DFT results

Within DD-r2SCANH with spin-orbit coupling, lithium copper bromide (LiCu2Br3) (Imm2) is found to have a calculated bandgap of 3.90 eV.
Within DFT (r2SCAN), the Ce-Ru-Ga compound CeRuGa2 (Cmcm) is found to have a crystal density of 8.54 g/cm3, an atomisation energy per atom of 4.65 eV per atom and a density of states at the Fermi energy of 0.506 per eV per atom.
Within DFT (r2SCAN), the Zr-Pt compound Zr2Pt (I4/mmm) is found to have a mean atomic volume of 19.9 Å³ per atom.
Within G0W0@r2SCAN, rubidium magnesium cadmium iodide (Rb2MgCdI6) (Fm-3m) (start: r²SCAN) is found to have a smallest vertical quasi-particle gap at the G₀W₀ level with an r²SCAN reference of 2.38 eV and an offset of the smallest direct gap above the band gap in G0W0 starting from r2SCAN of 0.00 eV.
Within Boltzmann equation in r2SCAN, ζ-Nb2O5 (temperature: 300) is found to have an orientation-averaged phonon thermal conductivity at 300 K from r²SCAN Boltzmann transport calculations of 6.99 W/(m·K). In experiments on Nb2O5 (amorphous), the thermal conductivity is 1 W/(m K) (film, 298 K, before heating, picosecond thermoreflectance).
Within r2SCAN+rVV10, lithium vanadium sulfide (Li3VS4) (I-42m) is found to have a total magnetic moment per atom of 0.00 μ_B/atom.
terbium nickel germanide (TbNi2Ge2) (P4/nmm) was studied in a learned potential, Reuss's bound at 300 K, on a structure that the potential relaxed and DFT didn't, where its K_R (300 K, MLIP) equals 126.6 GPa.
Within DFT (r2SCAN), Ti3Pd8In5 (Pm-3m) is found to have a total magnetic moment per atom of 0.00 μ_B/atom.
InTeBr (P2_1/c) was studied in G0W0 with spin-orbit coupling, where its calculated bandgap equals 2.80 eV.
Within DFT (r2SCAN), TiAl3-type Pd3In is found to have a logarithmic average phonon frequency ω_log in r2SCAN of 13.1 meV and a λ × mean-squared phonon energy of 31 meV².
elpasolite Cs2NaYBr6 (Fm-3m) was studied in r2SCAN+rVV10, where its highest Γ-point phonon frequency without LO–TO splitting equals 207 cm^-1, its wavenumber of the most intense Raman band in the 120–400 cm⁻¹ region equals 185 cm^-1, its Raman efficiency of the most intense line between 120 and 400 cm⁻¹ equals 39.5 10⁻⁹ per cm and steradian, its total Raman dS/dΩ (non-LO modes, 120–400 cm⁻¹) equals 45.2 10⁻⁹ per cm and steradian and its fraction of the full spectrum's integrated Raman intensity due to the strongest line from 120 to 400 cm⁻¹ equals 18 %.
Within r2SCAN+rVV10, potassium phosphide (K2P3) (Fmmm) is found to have a heat of formation of -0.56 eV per atom.
Within r2SCAN+rVV10, calcium vanadium nitride (Ca2VN3) (P-1) is found to have a heat of formation of -1.39 eV per atom.
Within DFT (r2SCAN), calcium rhodium palladium hydride (Ca2RhPdH6) (Fm-3m) is found to have a crystal density of 4.94 g/cm3, a decomposition energy ΔE_d (compound minus competing phases) of -22 meV/atom, an atomisation energy per atom of 3.42 eV per atom and a density of states at the Fermi energy of 0.16 per eV per atom.
Within r2SCAN, from the optical spectrum, the Sr-Ca-Cd compound SrCa2Cd2 (P4/mbm) is found to have a Drude plasma energy ħω_p of 3.80 eV.
Within DFT (r2SCAN), Na4P2O7 (P212121) is found to have a mean atomic volume of 12.9 Å³ per atom. Experiment gives it a volume of 13.09 Å³/atom (diffraction).
L12 Pd3Sn (Pm-3m) was studied in DFT (r2SCAN), where its total magnetic moment per atom equals 0.00 μ_B/atom.
Within DFT (r2SCAN), ordered Ta0.5Nb0.5C (P6_3/mmc) is found to have a mean atomic volume of 11.2 Å³ per atom.
Within DFT (r2SCAN), Ba2GaAlH9F (R3) is found to have a mean atomic volume of 12.8 Å³ per atom.
Within DFT (r2SCAN), niobium molybdenum antimonide (Nb4MoSb4) (I4/m) is found to have an rms electron velocity at the Fermi level of 3.27 10⁵ m/s.
Within r2SCAN+D4, α-HfNBr is found to have a frequency of the lowest-lying optic mode at the zone centre of 56 cm^-1, a max. Gamma-point phonon frequency (incl. LO/TO splitting) of 698 cm^-1 and a minimum principal static dielectric constant ε_s,min of 4.60.
Ca2SnGeTe4 (Cm) was studied in DFT (r2SCAN) (remark: without LO-TO splitting), where its highest Γ-point phonon frequency equals 205 cm^-1.
the Li-Pt-Cu compound LiPtCu2 (P4/mmm) was studied in DFT (r2SCAN), where its r2SCAN square-wire resistivity ρ (w = 8 nm, T = 300 K) equals 13.9 uOhm cm.
orthorhombic MnP was studied in DFT (r2SCAN), where its mean atomic volume equals 12.3 Å³ per atom. In the lab, MnP (Pnma) shows a volume of 12.34 Å³/atom (diffraction).